Calculated properties

According to rSCAN, SnCsBr$_2$I (Amm2) (ε = +2% along [001], all other strain components zero) has a calculated E$_g$^dir of 0.374 eV. In experiments on unstrained SnCsBr2I (alloy, Pm-3m), the band gap is 1.62 eV (diffuse reflectance).
At the PBEsol level, TiHfN$_2$ (P-6m2) (uniaxially strained by +1% along [1-100]) shows an atomic volume of 10.4 Å³/atom.
According to PBE+D3(BJ), BiAs3Se2Te4 (R3m) has an atomic volume of 26.7 Å³/atom.
At the r²SCAN level, cubic sodium metatantalate (Pm-3m) (remark: doubtful; without LO-TO splitting) shows a highest phonon wavenumber at q = 0 (without LO–TO splitting) of 594 cm^-1.
According to PET-OMAD-S (machine-learned potential), rutile GeO2 (P42/mnm) (-3.6% uniaxial strain along [001]) (remark: without LO-TO splitting) has a highest phonon wavenumber at q = 0 (without LO–TO splitting) of 821 cm^-1. In experiments on unstrained GeO2 (rutile-type, P42/mnm), the highest zone-centre phonon is 873 cm⁻¹ (300 K, micro-Raman spectroscopy).
At the rSCAN level, WHfO$_4$ (P4/mmm) (biaxial ε$_∥$ = +1%, (110) plane) shows a calculated VBM–CBM gap of 0.00 eV.
According to PBE, HfPb$_2$GeN$_4$ (Cm) has an average electron effective mass of 0.55 m_0.
According to SevenNet-l3i5 (machine-learned potential), HfTi2TaO8 (Pmmm) has a frequency of the lowest Γ-point optical mode (negative values denote imaginary frequencies) of -175.6 cm^-1.